Calculated properties

Formula; Space group; Case; Functional; Result; observed
orthorhombic inverse perovskite Sr3SiO; -; -; r2SCAN meta-GGA; mean atomic volume 25.8 Å³ per atom; volume = 25.54 Å³/atom (diffraction)
Cd2Zn2S3Se; P3m1; -; DFT (PBEsol); "D_calc 4.840 g/cm^3; average nearest-neighbor distance ⟨dNN⟩ 2.388 angstrom; lattice constant a 3.994 angstrom; lattice constant c 13.18 angstrom; ⟨d⟩ from the Cd site to its 4 NNs 2.514 angstrom"; -
C8H4N2; P21/c; at 1.5 GPa; r2SCAN+D3(BJ); calculated bandgap 3.19 eV; -
cubic perovskite lanthanum gallate; -; -; HSE06+BSE; "reflectivity R(λ = 589 nm) 15.06 %; 589 nm refractive index 2.268"; -